Within DFT-r2SCAN, a (110)-oriented Pd2TiO6 surface (P4_2/mnm, #136) is found to have a γ_surf of 1.20 J m⁻². KNaCuAsS4 (I-4, #82) was studied in DD-RSH-CAM with spin-orbit coupling, where its theoretical VBM–CBM gap equals 3.46 eV. Within DFT-r2SCAN, W4IrC3 (P-6m2, #187) is found to have a shear modulus G of 246 GPa and a Young's modulus of 608 GPa. MgAl2Si3O10 (P-1, #2) was studied in DFT-r2SCAN, where its cohesive energy of the solid equals 6.25 eV per atom. In the lab, ZnV2O6 (C2/m) shows a bulk modulus of 129 GPa (monoclinic ambient phase, 300 K, high-pressure synchrotron powder XRD). Within r2SCAN+U, brannerite-type zinc metavanadate (C2/m, #12) is found to have a bulk modulus K of 62 GPa. Within DFT-r2SCAN, Ag2Sn2Ge3P6 (I-42m, #121) is found to have a theoretical density of 5.00 g/cm^3, an energy relative to competing phases of 34 meV/atom and a cohesive energy of the solid of 3.43 eV per atom. The (110) surface of Y3InTe6 (Cmc21) was studied in DFT-r2SCAN, where its γ_surf equals 0.34 J m⁻². Within DFT-r2SCAN, Ni2Zn2Ga (P-3m1) (spin-orbit: if heavy) is found to have a lowest principal value of ρe-ph at 300 K from r2SCAN with any correction for spin-orbit interaction of 10.02 μΩ-cm, a resistivity along the most resistive direction divided by that along the least resistive (r²SCAN, any spin-orbit correction included) of 1.27, a phonon-limited resistivity at 77 K from the Ziman formula (r2SCAN, including any spin-orbit correction) of 1.89 μΩ-cm, a (1/ρ)(dρ/dT) of the phonon-limited resistivity at 300 K in r2SCAN with any SOC correction of 0.356 % per K, a Drude relaxation time at 300 K (r2SCAN, with any spin-orbit correction) of 10.3 fs and an unscreened free-carrier plasma energy (r2SCAN meta-GGA, any SOC correction included) of 6.65 eV.